Computed values

Formula; Space group; Case; Functional; Remark; Result; measured
Au₃Cu₇; C2/m, #12; -; EAM (force field); -; average volume per atom 13 Å³/atom; -
Cs₂CuAuI₆; I4/mmm, #139; -; GGA-PBEsol; -; average volume per atom 38 Å³/atom; -
La3B2C2O2; C2/m; -; DFT-LDA; doubtful: it includes the strain energy of another functional's geometry; enthalpy of formation -1.4 eV per atom; -
SO₂ (sulfur dioxide); Aea2, #41; -; r2SCAN meta-GGA; -; orientationally averaged effective hole mass (harmonic average) 2.145 mₑ; -
MnNi₆Ga; P6̄m2, #187; -; DFT-LDA; -; "average DOS within approximately ±0.2 eV of the Fermi level 1.310 states/eV per atom; degree of spin polarisation around E_F -3.97 %; largest local magnetic moment (spin contribution) 2.665 Bohr magnetons"; -
CuZrP₂; P4/nmm, #129; at 1.5 GPa; r2SCAN meta-GGA; -; "cell length a 3.585 angstrom; c 9.285 angstrom; crystal density 6.031 g/cc; mean nearest-neighbour (NN) spacing 2.509 angstrom; minimum distance from Cu to its nearest neighbors 2.399 angstrom; distance from Cu to its farthest first-shell neighbor 2.535 angstrom"; -
Ga3Te4; C2/m; -; r2SCAN meta-GGA; doubtful: it includes the strain energy of another functional's geometry; enthalpy of formation -0.2 eV per atom; -
TaAl₂; Fddd, #70; -; r2SCAN meta-GGA; -; "crystal density 7.867 g/cc; mean nearest-neighbour (NN) spacing 2.716 angstrom; cell length a 5.103 angstrom; lattice parameter b 8.471 angstrom; c 9.176 angstrom; minimum pair distance r_min around Al sites 2.716 angstrom"; -
TlNiRhCl₆; P3̄1m, #162; -; r2SCAN+rVV10; doubtful; effective mass of electrons 5.65 mₑ; -
ilmenite lithium niobate; -; +2.25% uniaxial strain along [1-100]; mBEEF; -; calculated E_g (direct) 4.394 eV; unstrained LiNbO3 (R3c): smallest direct gap 3.9 eV (single crystal, 298 K, direct transition)
Ca₂SnZnO₄; P2/m, #10; at 16 GPa; GGA-PBEsol; -; average volume per atom 12 Å³/atom; -
Ta₂Nb₂SiC₂; R3m, #160; R3m order with 43% unlike pairs; r2SCAN meta-GGA; -; average DOS within approximately ±0.4 eV of the Fermi level 0.578 states/eV per atom; -
GaNbO₄ (gallium niobate); Cmmm, #65; -; r2SCAN meta-GGA; -; effective mass of electrons 0.67 mₑ; -
C₂₂Cl₁₄; C2/m, #12; -; HSE06+D3; doubtful: it relaxed to a cell whose proportions differ from the given one's by over 8%; calculated E_g (direct) 2.592 eV; -
1T-TaS2; P-3m1; -; BEEF-vdW; -; average volume per atom 21 Å³/atom; TaS2 (Fmm2): volume 35.06 Å³/atom (diffraction)
Ge₄SSe₂Te; Pm, #6; -; HSE06 hybrid DFT; -; calculated E_gap 1.0 eV; -
Ga₂Al₅P₄As₃; R3m, #160; +1% biaxial strain in the (10-10) plane; r2SCAN meta-GGA; -; "orientationally averaged effective hole mass (harmonic average) 0.265 mₑ; strain energy 2.239 meV per atom; average of the two in-plane principal stresses (tension taken as positive) 1.698 GPa"; -
CaCdAl₄Ge₂; R3̄m, #166; on the lattice of CaCuAl4Ge2; GGA-PBEsol; -; average DOS within approximately ±0.2 eV of the Fermi level 0.218 states/eV per atom; -
ZnAl₂SnN₄; Pm, #6; -; HSE06 hybrid DFT; -; "calculated E_g (direct) 2.169 eV; orientationally averaged effective hole mass (harmonic average) 0.667 mₑ"; -
Ba2PbScTi2O9; P-3m1; -; HSEsol; -; calculated E_gap 0.0 eV; -
NaCaHfNbO₆; F4̄3m, #216; -; GGA-PBEsol; doubtful; orientationally averaged effective hole mass (harmonic average) 1.447 mₑ; -
MnVCo₃Ni₃; Amm2, #38; -; GGA-PBEsol; -; "average DOS within approximately ±0.2 eV of the Fermi level 0.956 states/eV per atom; degree of spin polarisation around E_F 3.43 %; largest local magnetic moment (spin contribution) 2.837 Bohr magnetons"; -
AgCu; R3̄m, #166; -1.5% uniaxial strain along [0001]; GGA-PBEsol; -; "average DOS within approximately ±0.2 eV of the Fermi level 0.286 states/eV per atom; average band velocity magnitude at E_F 12.10 10⁵ m/s; strain energy 1.955 meV per atom; σ_uniaxial (tensile > 0) -2.683 GPa"; -
Fe₅Co₅PtNi; Imm2, #44; -; MACE-MPA-0 (machine-learned potential); without LO-TO splitting; top zone-centre optical mode 266 cm⁻¹; -
SiO₂ (silica); P2₁, #4; -; MS-PBEl; -; effective mass of electrons 0.56 mₑ; SiO2 (amorphous): electron mass 0.5 m_e (film, tunnelling effective mass, thermally grown thin oxide, Fowler-Nordheim tunnelling)
Ti₈CdCu₃; C2/m, #12; -; GGA-PBEsol; -; average volume per atom 16 Å³/atom; -
TaV₂C₂; R3̄m, #166; -; MACE-MPA-0 (machine-learned potential); -; enthalpy of formation -0.6 eV per atom; -
W2CoIr; Pmma; -1.5% biaxial strain in the (010) plane; r2SCAN meta-GGA; -; "cell length a 4.328 angstrom; lattice parameter b 10.91 angstrom; c 4.655 angstrom; crystal density 18.71 g/cc; mean nearest-neighbour (NN) spacing 2.634 angstrom; minimum distance from Co to its nearest neighbors 2.610 angstrom"; -
Pt₆Ni₅Si; Cmmm, #65; -; HISS; -; calculated E_gap 0.0 eV; -
CaMg₆Pr; P6̄m2, #187; -; PBEsol+SOC; -; net magnetic moment μ 0.3 Bohr magnetons per atom; -
GdMnRuSi₂; I4̄m2, #119; on the lattice of GdMnRuGe2; GGA-PBEsol; -; net magnetic moment μ 0.9 Bohr magnetons per atom; -
BaGa2Se2Te2; Cccm; -; SCAN+rVV10; -; effective mass of electrons 0.32 mₑ; -